DFT results

Formula & Symmetry & System & Theory & Remark & Calculated energy band gap [eV] & expt. \\
\hline
AgCu3O2 & - & (0001) film, about 12 Å thick (on the ordered crystal's own axes) & GGA-PBE & - & 0.82 & - \\
orthorhombic MoS4W & #51 & two-dimensional structure, 2-layer & LDA (VWN) & - & 1.14 & MoS4W (alloy, P63/mmc): band gap 2.2 eV (1 layer, 300 K, scanning tunnelling spectroscopy) \\
orthorhombic AsGa2P (1 0 0) surface & #31 & film thickness 7.9 Å & HSE06@PBE & - & 1.71 & bulk GaP0.5As0.5 (alloy, F-43m): band gap 2.05 eV \\
hexagonal Au2Th & #191 & - & GGA-PBEsol & - & 0.00 & - \\
tetragonal ClH3K2Na2 & #139 & - & GGA-PBE & - & 2.66 & - \\
monoclinic Hf2S5Se3Sn2 & #8 & - & B3LYP & - & 0.68 & - \\
CoNi4 & C2/m & - & r²SCAN & - & 0.00 & - \\
tetradymite (Bi2STe2) & #166 & - & PBE+D3(BJ) & doubtful: the gap is so narrow that the bands may be crossed or inverted & 0.10 & band gap 0.22 eV (polycrystal, from the Seebeck coefficient against temperature) \\
cubic AlNi (0 0 1) surface & #198 & film thickness 11.6 Å & GGA-PBEsol & - & 0.00 & bulk AlNi (CsCl structure, Pm-3m): band gap 0 eV (metallic, no gap) \\
orthorhombic Ge2Si2TiW (1 1 0) surface & #22 & film thickness 6.2 Å & LDA & - & 0.00 & - \\
O3Y2 & - & (100) slab, ~11 Å thick & GGA-PBEsol & - & 3.57 & - \\
LiBaF3 & Pm-3m & - & HSE06@PBE & - & 8.79 & optical gap 10.08 eV (single crystal, VUV absorption edge) \\
monoclinic Bi3I3Pt4Tl2 & #8 & two-dimensional structure, 1-layer & PBE+D3(BJ) & - & 1.26 & - \\
3C-CSi & #216 & - & HSE & - & 2.26 & band gap 2.2 eV (3C, 298 K) \\
CdPbSTe & R3m & (11-20) surface, 8.4 Å film & LDA & - & 1.09 & - \\
O2Ti-B (1 0 0) surface & - & film thickness 17.6 Å & HSE & - & 4.28 & O2Ti (O2Ti (B), C2/m): band gap 3.0 eV (n-type) \\
rhombohedral Al3AsGa2P4 & #160 & - & vdW-DF-C09 & - & 1.15 & - \\
SnGe3I8 & R-3m & - & GLLB-SC & - & 2.85 & - \\
face-centered cubic Ti (0 0 1) surface & - & film thickness 18.3 Å & revPBE & - & 0.00 & bulk Ti (P63/mmc): band gap 0 eV (a metal, no gap) \\
zinc-blende MgSe & F-43m & (110) surface, 6.3 Å film & HSE06@PBE & - & 3.54 & bulk MgSe (zinc blende, F-43m): band gap 4.05 eV (300 K) \\
orthorhombic BeHgSe2Te2Zn2 & #25 & - & GGA-PBE & - & 0.42 & - \\
orthorhombic GeO8SiSn2 & #71 & - & HSE & - & 2.99 & - \\
monoclinic O2Si (0 1 0) surface & #9 & film thickness 13.1 Å & HSE06@PBE & - & 3.57 & bulk O2Si (quartz, P3121): band gap 9.0 eV (approximate) \\
AgIn & - & (100) slab, t_film ≈ 12 Å, surface ∥ parent {101}_tet, Au replacing the outermost In & LDA (VWN) & - & 0.00 & - \\